With GW (G₀W₀@PBE), we obtain for tetragonal ordered In0.5Ga0.5N [P-4m2, tetragonal] a theoretical bandgap of 0.6 eV. As measured, In0.5Ga0.5N (alloy, wurtzite, P63mc) has a band gap of 1.75 eV (film, 295 K, optical absorption). Calculations on antiperovskite SnCa3O [Pm-3m, cubic] (+2.25% uniaxial strain along [001]) with GGA-PBE yield an E(ε) − E(0) of 2.934 meV atom⁻¹ and a uniaxial stress σ (positive in tension) of 1.958 GPa. With DFT-LDA, we obtain for rhombohedral GeZnTe2 [R-3m, rhombohedral] a mean atomic volume of 24 A^3/atom. With r²SCAN, we obtain for orthorhombic B6N5P [Amm2, orthorhombic] an electron band mass of 0.46 mₑ. Calculations on hexagonal ordered In0.5Ga0.5S0.5Se0.5 [P-6m2, hexagonal] (-3% uniaxial strain along [0001]) with SevenNet-0+D3(BJ) (machine-learned potential) yield an E(ε) − E(0) of 2.599 meV atom⁻¹ and a uniaxial stress σ (positive in tension) of -1.159 GPa. With PET-OMAD-S (machine-learned potential), we obtain for tetragonal TaGeSi [I4mm, tetragonal] (+1.5% biaxial strain in the (001) plane, other dimensions held) an E(ε) − E(0) of 7.509 meV atom⁻¹ and a half-trace of the in-plane stress tensor (compression negative) of 5.135 GPa. Calculations on orthorhombic Rb2S3 [Cmc2_1, orthorhombic] with GLLB-SC yield an electron band mass of 0.67 mₑ. With r²SCAN, we obtain for TaMo5N6 [C2/m] a density of states within about 0.4 eV of the Fermi energy of 0.394 states/eV per atom. Calculations on orthorhombic NbTa2AsO10 [Amm2, orthorhombic] with HSE06@PBE yield a theoretical bandgap of 4.9 eV. With GGA-PBEsol, we obtain for tetragonal Al2PtNb [I-4m2, tetragonal] a volumetric mass density of 9.193 g cm⁻³, an average nearest-neighbor distance of 2.693 Å, a unit-cell edge length a of 3.808 Å, a length of lattice vector c of 8.519 Å and a ⟨dNN⟩ (Pt site, 12-fold coordination) of 2.802 Å. With WC, we obtain for tetragonal Al3Cu [P4/mmm, tetragonal] a density of states within about 0.2 eV of the Fermi energy of 0.330 states/eV per atom and a mean carrier speed at the Fermi energy of 10.03 10⁵ m/s. Calculations on TiNbSi2 [Immm] with GGA-PBEsol yield a transverse acoustic velocity vT in polycrystalline form of 3.563 km s⁻¹ and a θD^el of 482.4 K. Calculations on wurtzite MgTe [P63mc] (at 3 GPa) with GGA-PBE yield a mean atomic volume of 32 A^3/atom. Experimentally, MgTe (P63mc) at ambient pressure has a volume of 33.00 Å³/atom (diffraction). With GGA-PBE, we obtain for monoclinic ordered Sc0.6Al0.4N [C2/m, monoclinic] an electron band mass of 0.33 mₑ. With GGA-PBEsol, we obtain for orthorhombic AlVO3 [Pnma, orthorhombic] an E_f of -2.6 eV/atom. Calculations on Cr3Si-type Ta3Si with GGA-PBEsol yield a mean atomic volume of 16 A^3/atom. Calculations on orthorhombic TiSiO4 [Cmmm, orthorhombic] (-2.25% biaxial strain in the (010) plane, other dimensions held) with HSE03 yield a theoretical Eg (direct) of 2.401 eV. Calculations on orthorhombic ScSbSe3 [Pnma, orthorhombic] with PBE+D3(BJ) yield a volumetric mass density of 5.772 g cm⁻³, an average nearest-neighbor distance of 2.687 Å, a unit-cell edge length a of 11.00 Å, a b-axis lattice constant of 3.943 Å, a length of lattice vector c of 10.70 Å and a ⟨dNN⟩ (Sc site, 6-fold coordination) of 2.767 Å. With GGA-PBE, we obtain for AlTaO4 [Pbcn] (-2% biaxial strain in the (100) plane) an E(ε) − E(0) of 10.73 meV atom⁻¹ and a half-trace of the in-plane stress tensor (compression negative) of -8.214 GPa. Calculations on monoclinic W5ZrN6 [C2/m, monoclinic] (on the lattice of ZrNb5N6) with GGA-PBEsol yield a density of states within about 0.4 eV of the Fermi energy of 0.552 states/eV per atom. Calculations on GeSb2Se2Te2 [Imm2] with PET-OMAD-S (machine-learned potential) yield an E_f of -0.1 eV/atom. Calculations on trigonal ordered WS0.25Se1.75 [P3m1, trigonal] (-3% uniaxial strain along [11-20]) with GFN1-xTB (tight binding) (remark: doubtful) yield an electron band mass of 0.63 mₑ. Calculations on VPd2Te4Se2 [P3m1] with PBE+D3(BJ) yield a density of states within about 0.2 eV of the Fermi energy of 0.591 states/eV per atom, a spin polarization P close to the Fermi level of 49.11 % and a highest spin moment of any atom of 1.625 μB. Calculations on hexagonal close-packed Rh (-0.5% uniaxial strain along [0001]) with revPBE yield a density of states within about 0.2 eV of the Fermi energy of 1.746 states/eV per atom.